Simulation summary

crystal & symmetry & system & experiment & method & remark & result \\
\hline
cubic lanthanum hexaboride & Pm-3m, no. 221 & (111) surface, 9.5 Å film & - & DFT-PBEsol & - & surface energy σ 1.8 J m⁻² \\
trigonal TaCr3CN3 & P3m1, no. 156 & Si at the C position, 1 in 4 & - & DFT (LDA) & - & mean density of states in a window of roughly ±0.4 eV centred on E_F 0.478 states/eV per atom \\
face-centered cubic hafnium metal & - & (110) surface, 9.4 Å film & Hf (hcp, P63/mmc): work function 3.9 eV (photoemission) & DFT-PBE & - & WF 2.8 eV \\
trigonal Hf3Se5S & P31m, no. 157 & - & - & DFT (LDA) & doubtful: it includes the strain energy of another functional's geometry & enthalpy of formation -1.4 eV per atom \\
B27 iron monoboride & - & (001) surface, 8.0 Å film & - & DFT-PBE & - & net spin moment 0.9 Bohr magnetons per atom \\
hexagonal rhenium nitride (Re2N) & P6_3/mmc, no. 194 & - & a = 2.844, c = 9.796 Å & DFT-PBEsol & - & cell length a 2.832 angstrom; c lattice constant 9.793 angstrom \\
trigonal GaBP2 & P3m1, no. 156 & - & - & DFT (LDA) & - & calculated E_g 0.2 eV \\
orthorhombic SiGeO4 & Cmmm, no. 65 & (100) surface, 12.3 Å film & - & PBE0@PBE & - & calculated E_g 5.1 eV \\
trigonal tantalum vanadium carbide (Ta2VC3) & P-3m1, no. 164 & (10-10) surface, 5.4 Å film & - & DFT-PBE & - & mean NN distance 2.003 angstrom; slab thickness between the outermost nuclei 4.177 angstrom; shortest interatomic distance 1.936 angstrom \\
rhombohedral KO3Br & R3m, no. 160 & - & - & DFT (LDA) & - & harmonic average of the effective mass of holes over crystal directions 1.059 m0 \\
rhombohedral gallium aluminum phosphide (Ga4AlP5) & R3m, no. 160 & (11-20) surface, 3.8 Å film & - & PET-OMat-S (machine-learned potential) & - & surface energy σ 0.6 J m⁻² \\
hexagonal titanium chromium molybdenum nitride (Ti3Cr2MoN6) & P-6, no. 174 & - & - & PET-OMat-S (machine-learned potential) & - & elastic constant C44 115.4 GPa; ω_max(Γ) of the simulation cell 699.9 cm^-1; mixing energy relative to TiMoN2 and TiCrN2 in the P-6 structure -5.621 meV atom⁻¹ \\
trigonal CSi3 & P3m1, no. 156 & (11-20) surface, 3.4 Å film & - & RPBE & - & calculated lowest direct bandgap 0.189 eV \\
indium gallium telluride (InGaTe2) & - & two-dimensional (2D) nanosheet & - & DFT-PBE & - & calculated E_g 1.5 eV \\
CdI2-type magnesium diiodide & P-3m1, no. 164 & neutral Mg on the I site, 27-atom cell & - & PBE+D3(BJ) & doubtful & total spin moment per cell 0.499 μB; largest on-site spin moment 0.017 μB \\
trigonal GeSi5C6 & P3m1, no. 156 & neutral Ge on the Si site (site 4 of 5), 48-atom cell, from the pure elements & - & DFT-PBEsol & - & formation energy 1.3 eV \\